Formula; Symmetry; Case; Theory; Remark; Result; expt.
Ni2AuIn4; R-3m, rhombohedral; -; HSE06; -; mean atomic volume 19.8 A^3/atom; -
Ti5W3C2N2; C2; -; r2SCAN; -; "theoretical density 9.226 g cm⁻³; average nearest-neighbor distance 2.064 Å; unit-cell edge length a 5.892 Å; cell parameter along the b axis 8.624 Å; c-axis lattice parameter 5.973 Å; ∠(a, c) of the conventional cell 91.13 deg"; -
MoZrCN; P4mm, tetragonal; -; r2SCAN; -; "optical constant n at 589 nm 2.644; optical constant n at 193 nm 2.196; k at 193 nm 1.978"; -
NbAu2; P6/mmm, hexagonal; -4.5% biaxial strain parallel to (11-20), zero out-of-plane strain; HSE06; -; calculated energy band gap 0.00 eV; -
HfPd8; I4/mmm, tetragonal; uniaxial strain ∥ [001]: +2%; r2SCAN; -; "N(E) within ~0.2 eV of E_F 0.902 states/eV per atom; E_strained − E_unstrained 1.878 meV per atom; σ (uniaxial, tension positive) 1.788 GPa"; -
BiSb3SeTe5; -; two-dimensional structure, uniaxial strain of +1% in the sheet plane, transverse to the shortest primitive vector; r2SCAN; doubtful; ionization energy 5.20 eV; -
ordered MgS0.5Se0.5; Fmmm, orthorhombic; -; rVV10; doubtful: it includes the strain energy of another functional's geometry; energy per atom referenced to the Pmmn atomic arrangement 0.106 meV per atom; -
MnPd; P4/mmm; +1% biaxial strain in the (001) plane; HSE06; not the ground state; net spin moment 2.34 Bohr magnetons per atom; -
ZnO; I4/m, tetragonal; -; PET-OMat-S (machine-learned potential); -; mean atomic volume 14.7 A^3/atom; ZnO (P63mc): volume = 11.90 Å³/atom (293 K, diffraction)
Ru3Ag2Co7; P3m1, trigonal; -; r2SCAN; -; "N(E) within ~0.4 eV of E_F 0.854 states/eV per atom; degree of spin polarisation around E_F -36.44 %; max. atomic spin moment m_s 2.029 μ_B"; -
MgRuAl; Amm2, orthorhombic; -; PET-MAD-S 1.6 (machine-learned potential); without LO-TO splitting; highest optical phonon frequency at Γ 423 cm^-1; -
TaAg5Zn4; P4/mmm, tetragonal; -; r2SCAN+rVV10; -; calculated energy band gap 0.00 eV; -